| formula | symmetry | case | method | remark | result | experiment |
|---|---|---|---|---|---|---|
| wurtzite BP | P63mc | -3.6% uniaxial strain parallel to [0001] | LDA | - | ε(0) 9 | unstrained BP (F-43m): static permittivity 11 |
| Be2Cd2S3Se | Pmm2 | - | PBEsol | - | θD from elastic constants 324.8 K | - |
| CaCu2SiSe4 | I-42m | - | TASK | - | hole effective mass (harmonic mean over directions) 0.813 mₑ | - |
| SnGe3Si6 | I-4m2 | -3% uniaxial strain along [110], other dimensions held | PBEsol | without LO-TO splitting | ω_max(Γ) 484 cm⁻¹ | - |
| NiPtO3 | R-3 | - | r2SCAN | doubtful | hole effective mass (harmonic mean over directions) 3.466 mₑ | - |
| GaCo2LiSe4 | I-42m | - | PBEsol+SOC | - | net magnetic moment μ 0.0 μB/atom | - |
| TiTa2W3 | P4/mmm | - | PBEsol | - | intrinsic resistivity at 300 K 11 uOhm cm | - |
| In4S4TeSe | Imm2 | - | r2SCAN+D3(BJ) | - | one-third of the trace of the high-frequency dielectric tensor 4.966; mean long-wavelength refractive index 2.228 | - |
| AuAgTe2 | P3m1 | - | PBEsol | without LO-TO splitting | ω_max(Γ) 154 cm⁻¹ | - |
| Sr2Ru2NiIrAs4 | C222 | -1.2% biaxial strain in the (010) plane | HISS | - | calculated bandgap energy 0.0 eV | - |
| AlZn2CuS4 | I-42m | - | MN15 | - | calculated bandgap energy 4.8 eV | - |
| Mg3Hg4Se2Te5 | R3m | - | revPBE0 | - | calculated bandgap energy 0.9 eV | - |
| SnAuNi3Ag | R3m | - | PET-OMat-S (machine-learned potential) | - | formation energy from the elements 0.1 eV per atom | - |
| HfMnF6 | R-3 | lattice parameters set to MnTiF6 values | WC | - | largest atomic spin magnetic moment 4.439 μB | - |
| BaSiP2O8 | C2/m | -1% uniaxial strain parallel to [010] | r2SCAN | - | calculated bandgap energy 6.2 eV | - |
| Zn4S3Te | R3m | -1.5% uniaxial strain parallel to [0001] | PBEsol | without LO-TO splitting | ω_max(Γ) 339 cm⁻¹ | - |